Formula, Space group, Method, Remark, E_f [eV atom⁻¹], observed
KO2Tl, "P63/mmc, No. 194", r2SCAN+D3(BJ)-ATM, -, -1.22, -
NaAlBiH, P63mc, vdW-DF-cx, -, -0.17, -
In2Ir2Sr, "I4/mmm, No. 139", r²SCAN, -, -0.44, -
Ag2MgPt3, "P-3m1, No. 164", GGA-PBEsol, -, -0.19, -
KGeH3 (germylpotassium), "R3m, No. 160", HSE06, -, -0.10, -
BeZn3Se4, P3m1, PET-OMAD-S+D3(BJ) (machine-learned potential), -, -0.61, -
Al2MoRh3, "P4/mmm, No. 123", WC, doubtful: it includes the strain energy of another functional's geometry, -0.77, -
GaNi2Si, "P63/mmc, No. 194", SCAN, doubtful: it includes the strain energy of another functional's geometry, -0.34, -
C4MoTi4V3, "R3m, No. 160", HSE06, -, -0.57, -
ilmenite-type lithium metatantalate, -, LDA, doubtful: it includes the strain energy of another functional's geometry, -3.00, "LiTaO3 (rhombohedral, R3c): formation enthalpy = -1416 kJ/mol (powder, 298 K, oxide melt solution calorimetry with thermochemical cycle)"
HgPb3S5Sn, "R3m, No. 160", r2SCAN-L, -, -0.51, -
CuH6IrK2, "P-3m1, No. 164", vdW-DF-cx, -, -0.35, -
AsGeNa, "P3m1, No. 156", SCAN+rVV10, -, -0.32, -
MgO5Zn4, "I-4m2, No. 119", vdW-DF2, -, -1.99, -
Au3Zr, "P63/mmc, No. 194", AM05, -, -0.45, -
Ag2AuHf3Zn6, "Immm, No. 71", HSE06, -, -0.10, -
Ba3NAs, P63/mmc, HSE06, -, -0.87, -
GeO14Sc4Si3, "Pm, No. 6", r2SCAN+rVV10, -, -3.27, -
BaSe3 (barium triselenide), "Pc, No. 7", rev-vdW-DF2, doubtful: it includes the strain energy of another functional's geometry, -1.05, -
LaPd2Y, "Fm-3m, No. 225", r2SCAN+SOC, -, -0.81, -
CaO6SrTeZn, "Cm, No. 8", GGA-PBEsol, -, -2.07, -
TaNb5Fe2, I4/mmm, PET-OMat-S (machine-learned potential), -, 0.01, -
SnTaTi2, "Cmcm, No. 63", AM05, doubtful: it includes the strain energy of another functional's geometry, -0.32, -
CuP3Si2, "Imm2, No. 44", MS-PBEl, doubtful: it includes the strain energy of another functional's geometry, -0.20, -
Ba2AlBiO6, Fm-3m, r²SCAN, -, -2.45, -
Au2MgSrZn2, "P-3m1, No. 164", vdW-DF-C09, -, -0.50, -
Ir2MoTa, "I-4m2, No. 119", GGA-PBEsol, -, -0.34, -
Al3As2InSb2, "Pm, No. 6", GGA-PBEsol, -, -0.21, -
Ag3Sr2, "Immm, No. 71", optB86b-vdW, doubtful: it includes the strain energy of another functional's geometry, -0.28, -
Ca2Rh3Pt2B4, Fmmm, GGA-PBEsol, -, -0.59, -
B2Co2Y, "I4/mmm, No. 139", GGA-PBEsol, -, -0.63, -
At3CaNa, "P63/mmc, No. 194", GGA-PBEsol, -, -1.26, -